Computed values

At the r2SCAN+rVV10 level, Sc5Te3 in P63/mcm shows a ρ<sub>calc</sub> of 5.60 g/cm³, a decomposition energy (negative if stable) of 102 meV per atom, a crystal binding energy relative to isolated atoms of 4.50 eV atom⁻¹ and a DOS at the Fermi level of 0.55 per eV per atom.

At the r2SCAN, harmonic level, La<sub>5</sub>Ge<sub>3</sub> (lanthanum germanide) in P6<sub>3</sub>/mcm, no. 193 shows a min. optical phonon freq. at Γ (DFT-r2SCAN, neg. if imag.) of -37 1/cm, a highest optical phonon frequency at the Gamma point calculated with r2SCAN without LO/TO splitting of 153 1/cm, a softest cell-doubling zone-boundary phonon in r2SCAN (imaginary frequencies given as negative) of -34 1/cm, a r2SCAN imaginary soft-mode frequency (most negative value, 0 if none) of -37 1/cm and an ω<sub>max</sub> (r2SCAN) of 155 1/cm.

At the r2SCAN meta-GGA level, ZnAl<sub>4</sub>As<sub>4</sub>Se in R3m, no. 160 shows a shear modulus μ of 42 GPa and a modulus of elasticity of 105 GPa.

According to r2SCAN+rVV10, barium zirconium borate in R-3c, no. 167 has a volume of 13 Å³/atom. In experiments on BaZr(BO3)2 (R3c), the volume is 13.07 Å³/atom (diffraction).

At the r2SCAN meta-GGA level, CaRu2O6 in P-31m shows a ρ<sub>calc</sub> of 4.93 g/cm³, a decomposition energy (negative if stable) of -43 meV per atom and a crystal binding energy relative to isolated atoms of 5.18 eV atom⁻¹.

According to r2SCAN+rVV10, ZrCoGe<sub>2</sub> (zirconium cobalt germanide) in Cmcm, no. 63 has a ρ<sub>calc</sub> of 7.75 g/cm³, a decomposition energy (negative if stable) of 137 meV per atom, a crystal binding energy relative to isolated atoms of 5.19 eV atom⁻¹ and a DOS at the Fermi level of 0.45 per eV per atom.

According to r2SCAN+rVV10, SiTeS in P21/c has a mean free path above which phonons carry half of the heat at 300 K (Boltzmann transport, r²SCAN) of 22.3 nm, a four-phonon scattering fraction for heat-carrying modes at 300 K from the Boltzmann transport equation with r2SCAN of 16.2 % and a largest principal value of the r2SCAN BTE lattice thermal conductivity tensor at 300 K of 3.20 W/(m·K).

At the r2SCAN+U level, Mg3FeO4 in C2/m shows a ρ<sub>calc</sub> of 4.19 g/cm³ and a decomposition energy (negative if stable) of 12 meV per atom.

At the HSE06 hybrid DFT level, Sr3P4 in Fdd2 shows a computed band gap E<sub>g</sub> of 1.5 eV.

According to r2SCAN+rVV10, the (102) facet of As<sub>2</sub>Se<sub>2</sub>S in C2/m, no. 12 has a surface energy σ of 0.2 J/m^2.

According to r2SCAN+rVV10, CsPO<sub>2</sub>S in P-1, no. 2 has a ρ<sub>calc</sub> of 3.34 g/cm³, a decomposition energy (negative if stable) of 15 meV per atom and a crystal binding energy relative to isolated atoms of 4.54 eV atom⁻¹.

According to Boltzmann equation in r2SCAN, gadolinium indate in P6<sub>3</sub>cm, no. 185 (temperature: 400) has a mean fractional phonon linewidth at T = 400 K from r²SCAN Boltzmann transport calculations of 2.70 % and a ratio of coherence conductivity κ<sub>c</sub> to total lattice thermal conductivity κ<sub>L</sub> at 400 K (BTE with the r2SCAN functional) of 6.60 %.

At the r2SCAN meta-GGA level, AgBi<sub>3</sub>O<sub>6</sub> (silver bismuth oxide) in P2/m, no. 10 shows an E<sub>f</sub> of -1.0 eV atom⁻¹.

According to r2SCAN+rVV10, NdMo<sub>6</sub>Te<sub>4</sub>Se<sub>4</sub> in R3, no. 146 (nonmagnetic calculation) has a volume of 23 Å³/atom.

At the r2SCAN meta-GGA level, the (011) facet of Ag<sub>2</sub>HgGeS<sub>4</sub> in Pc, no. 7 shows a surface energy σ of 0.2 J/m^2.

According to r2SCAN meta-GGA, CaMgF4 in P21/c (remark: without LO-TO splitting) has a top zone-centre optical mode of 502 1/cm.

At the r2SCAN with independent particles and HSE06's gap, at 589 nm level, lanthanum stannate pyrochlore (gap: HSE06, wavelength: 589, thickness: 500) shows a sub-direct-gap refractive index n(589 nm) of 2.02 and an optical birefringence at λ = 589 nm (provided ħω is below the direct bandgap) of 0.000.

At the r2SCAN meta-GGA level, HfFeAl in Amm2 shows a bulk elastic modulus of 135 GPa.

According to r2SCAN+rVV10, In<sub>3</sub>AsSe<sub>6</sub> in P-1, no. 2 has an E<sub>f</sub> of -0.5 eV atom⁻¹.

At the r2SCAN meta-GGA level, the (110) facet of Sc<sub>3</sub>AgS (scandium silver sulfide) in Pnma, no. 62 shows a surface energy σ of 1.3 J/m^2.

According to the Boltzmann equation for a metal (r2SCAN, scaled by Ziman's formula, with PBEsol's spin-orbit correction), Os<sub>2</sub>Al<sub>3</sub> intermetallic in I4/mmm, no. 139 has a Ziman resistivity ρ<sub>e</sub>-ph at T = 77 K (r²SCAN plus SOC correction, if any) of 3.02 μΩ-cm.

According to HSE06 hybrid DFT, NaAlSnS<sub>4</sub> (sodium aluminum tin sulfide) in I-4, no. 82 has a volume of 26 Å³/atom.

According to HSE06 hybrid DFT, ordered Mg<sub>0.8</sub>Cd<sub>0.2</sub>Te in I-4, no. 82 has a computed min. direct gap of 2.95 eV and a bandgap calculated with spin–orbit coupling (SOC) of 2.66 eV.

At the r2SCAN meta-GGA level, CaAg<sub>3</sub>Ga<sub>2</sub> intermetallic in P6/mmm, no. 191 shows a ρ<sub>calc</sub> of 7.03 g/cm³, a decomposition energy (negative if stable) of 74 meV per atom, a crystal binding energy relative to isolated atoms of 2.96 eV atom⁻¹ and a DOS at the Fermi level of 0.38 per eV per atom.